Calculated properties

r2SCAN meta-GGA run on Sb(BF4)F4 [Cmcm] finished: computed electronic band gap = 5.57 eV
r2SCAN+U run on Sr7Cu8PdO16 (strontium copper palladium oxide) [C2/m] finished: computed electronic band gap = 0.62 eV
HSE06+D3 run on HgZn2Te3 (mercury zinc telluride) [Imm2] finished: computed electronic band gap = 1.51 eV
HSE06 hybrid DFT run on MnGe2Se4 [Pnma] finished: computed electronic band gap = 1.47 eV
r2SCAN+rVV10 run on Cd4OS3 [Pmn21] finished: computed electronic band gap = 1.10 eV
G0W0 with spin-orbit coupling run on Zn3TeS2 [Cc] finished: computed electronic band gap = 2.80 eV
HSE06 hybrid DFT run on Mg4Te3S [Pmm2] finished: computed electronic band gap = 2.64 eV
HSE06 hybrid DFT run on Cu2MgSiTe3Se [Cm] finished: computed electronic band gap = 1.59 eV
an optimally tuned hybrid with spin-orbit coupling run on CaZrV2O8 (calcium zirconium vanadium oxide) [I-4m2] finished: computed electronic band gap = 4.48 eV
r2SCAN meta-GGA run on ordered Mg0.75Hg0.25Te [P-43m] finished: computed electronic band gap = 1.56 eV
HSE06 hybrid DFT run on CoGaGe2 (cobalt gallium germanide) [Cmcm] finished: computed electronic band gap = 0.00 eV
r2SCANh run on Ga24Si5CO48 [P2/m] finished: computed electronic band gap = 3.55 eV
HSE06 hybrid DFT run on InGaTe [Cmcm] finished: computed electronic band gap = 0.00 eV
r2SCAN meta-GGA run on HfVO4 (hafnium vanadium oxide) [C2/m] finished: computed electronic band gap = 1.03 eV
HSE06 hybrid DFT run on Be31CoO32 (beryllium cobalt oxide) [Fmm2] finished: computed electronic band gap = 5.37 eV
evGW0 run on Cd2ZnSe3 (cadmium zinc selenide) [Imm2] finished: computed electronic band gap = 2.04 eV; vs lab value: Cd2ZnSe3 (alloy, P63mc): band gap = 1.99 eV (295 K, photoluminescence)
r2SCAN+U+rVV10 run on Na4Ni5O10 (sodium nickel oxide) [P-1] finished: computed electronic band gap = 0.70 eV
DD-RSH-CAM with spin-orbit coupling run on Mg2AsN3 [Cmc21] finished: computed electronic band gap = 4.95 eV
HSE06 hybrid DFT run on SnV2O7 (tin vanadium oxide) [Pa-3] finished: computed electronic band gap = 4.28 eV
HSE06 hybrid DFT run on LaMgGa3O7 (lanthanum magnesium gallium oxide) [Cmm2] finished: computed electronic band gap = 4.67 eV
r2SCAN+U run on CaLaFeWO6 [P21] finished: computed electronic band gap = 1.57 eV
DD-RSH-CAM with spin-orbit coupling run on Ca3TeO6 [P21/c] finished: computed electronic band gap = 7.28 eV
HSE06 hybrid DFT run on ordered AgIn0.5Al0.5O2 [P-3m1] finished: computed electronic band gap = 2.05 eV
HSE06 hybrid DFT run on Ba3HfTa4O15 (barium hafnium tantalum oxide) [Pc] finished: computed electronic band gap = 3.84 eV